First-principles data

PET-OMAD-S (machine-learned potential) predicts that orthorhombic La2PdZn in No. 38 (remark: doubtful: it relaxed to a cell whose proportions differ from the given one's by over 8%; without LO-TO splitting) has an ω_max(Γ) of 179 1/cm.

HSE06+D3 predicts that COS in R3m (remark: without LO-TO splitting) has an ω_max(Γ) of 2103 1/cm. Experimentally, COS (R3m) has a highest zone-centre phonon of 2004 cm⁻¹ (film, 65 K, infrared transmission at normal incidence).

LDA predicts that tetragonal LaHgPO in No. 129 (remark: without LO-TO splitting) has an ω_max(Γ) of 423 1/cm.

SOGGA gives MgScAgNi in F-43m (remark: without LO-TO splitting) an ω_max(Γ) of 277 1/cm.

CHGNet 0.3.0 (machine-learned potential) predicts that L21 Co2MnSb (remark: without LO-TO splitting) has an ω_max(Γ) of 137 1/cm.

PBEsol predicts that rhombohedral Cd2Zn3S2Te3 in No. 160 ((0001)-plane biaxial strain: +1.6%) (remark: without LO-TO splitting) has an ω_max(Γ) of 308 1/cm.

r²SCAN predicts that trigonal Rb2NaTa3O9 in No. 164 (at the lattice parameters of K2NaTa3O9) (remark: without LO-TO splitting) has an ω_max(Γ) of 928 1/cm.

PBEsol predicts that cubic MgHfNiZn in No. 216 (at the lattice parameters of MgHfPtZn) (remark: without LO-TO splitting) has an ω_max(Γ) of 254 1/cm.

PBEsol predicts that tetragonal Sr2InO3F in No. 129 (at the lattice parameters of Ba2InO3F) (remark: without LO-TO splitting) has an ω_max(Γ) of 567 1/cm.

N12 gives LiZnAs in P4/nmm (remark: without LO-TO splitting) an ω_max(Γ) of 270 1/cm.

r²SCAN predicts that cubic PdIn2F6 in No. 225 (remark: without LO-TO splitting) has an ω_max(Γ) of 586 1/cm.

PBEsol predicts that monoclinic Mg2Zn2S3Se in No. 6 (-0.8% [010] uniaxial strain) (remark: without LO-TO splitting) has an ω_max(Γ) of 352 1/cm.